DFT results

We ran DFT-HSE06 on the Ca-Zn-In compound Ca2Zn2In (Immm, no. 71) and found that its formation energy is -0.3 eV per atom.
When alarsite (aluminum arsenate) (-0.75% equibiaxial strain in (0001)) is calculated with DFT-HSE06 (remark: without LO-TO splitting), the highest zone-center phonon frequency is 1050 cm⁻¹.
When HfPbO4 (hafnium lead oxide) (Pmmm, no. 47) is calculated with DFT-HSE06, the theoretical band gap is 1.7 eV.
When Li2YGaTe4 (lithium yttrium gallium telluride) (I-4, no. 82) is calculated with DFT (LDA), the formation energy is -0.8 eV per atom.
When the Sr-Ca-Cu-Al compound SrCaCuAl (Cm, no. 8) is calculated with HSE12, the theoretical band gap is 0.0 eV.
When InB5P6 (R3) is calculated with DFT (LDA), the mean electron effective mass is 0.33 electron masses.
We ran DFT-PBEsol on In2Ga4AlP7 (Imm2) (-1% uniaxial strain along [100]) and found that its volume is 21 Å³ per atom.
When PdNiGe (palladium nickel germanide) (P4/nmm, no. 129) is calculated with DFT-HSE06, the lowest optical phonon at the zone centre (negative if imaginary) is 105.1 cm⁻¹.
We ran HSE03+SOC on Cd2GeSiSb4 (I-4, no. 82) and found that its theoretical smallest direct gap is 0.147 eV.
We ran PET-OMat-S+D3(BJ) (machine-learned potential) on K2CdSnS4 (I-4) and found that its volume is 28 Å³ per atom.
We ran PET-MAD-S 1.6 (machine-learned potential) on ordered AlAs0.2Sb0.8 (R3m, no. 160) and found that its volume is 28 Å³ per atom.
In the lab, MgZn2O3 (alloy, P63mc) shows a band gap of 3.99 eV (film, optical transmission). When MgZn2O3 (magnesium zinc oxide) (I-4m2, no. 119) ((001) biaxial strain, ε_∥ = +2%, ε_⊥ = 0) is calculated with RS-DDH, the theoretical smallest direct gap is 3.608 eV.
We ran DFT-PBEsol on Cd2SeTe (I-42d) (at 0.5 GPa) (remark: without LO-TO splitting) and found that its highest zone-center phonon frequency is 185 cm⁻¹.
When the Mn-Ir compound MnIr3 (P4/mmm, no. 123) is calculated with DFT-r2SCAN (remark: not the ground state), the net magnetic moment is 0.0 μB per atom.
We ran DFT-PBEsol on ordered CdS0.4Te0.6 (Imm2, no. 44) and found that its volume is 30 Å³ per atom.
We ran DFT-HSE06 on CuTe (copper monotelluride) (P42/mnm, no. 136) and found that its lowest optical phonon at the zone centre (negative if imaginary) is 22.39 cm⁻¹.
When CaAg2Se2 (calcium silver selenide) (P-3m1, no. 164) is calculated with DD-r2SCANH, the theoretical band gap is 1.8 eV.
When NaTiSe2 (sodium titanium selenide) (I-4m2, no. 119) is calculated with DFT-r2SCAN, the density of states within about 0.2 eV of the Fermi level is 0.453 states/eV per atom, the mean Fermi velocity is 1.674 10⁵ m/s, the spin polarisation near the Fermi level is 99.76 %, the elastic constant C11 is 54.42 GPa, the elastic constant C12 is 16.79 GPa and the elastic constant C13 is 17.59 GPa.
When CsRb2P (cesium rubidium phosphide) (Fm-3m, no. 225) is calculated with PBEsol+D3(BJ), the formation energy is -0.3 eV per atom.
We ran PET-OMat-S (machine-learned potential) on CsAuTe3 (cesium gold telluride) (C2/c, no. 15) and found that its formation energy is -0.5 eV per atom.
When In4NP2As (R3m, no. 160) (pressure: 8 GPa) is calculated with DFT-r2SCAN, the volume is 22 Å³ per atom.
When the Ca-Fe compound Ca4Fe (Pm-3m, no. 221) is calculated with DFT-HSE06, the volume is 38 Å³ per atom.
When ordered Mg0.75Hg0.25Se (Cmmm, no. 65) is calculated with DFT-r2SCAN, the lowest optical phonon at the zone centre (negative if imaginary) is -66.90 cm⁻¹.
When CaMg3H4P4 (P2, no. 3) is calculated with DFT-r2SCAN (remark: doubtful: it relaxed to a cell whose proportions differ from the given one's by over 8%), the hole mass (harmonic mean over directions) is 0.533 m_e, the shear modulus (Hill average) is 13.41 GPa, the Young's modulus (Hill average) is 34.81 GPa, the Poisson's ratio (Hill average) is 0.298 and the longitudinal speed of sound in a polycrystal is 5.034 km/s.